Simulation summary

Task: estimate the r2SCAN+D3(BJ) result for As1 Ba2 in Fm-3m.
Answer: cell volume per atom 39.5 A^3/atom
Experimentally, As1 Ba2 (I4/mmm) has a volume of 38.07 Å³/atom (diffraction).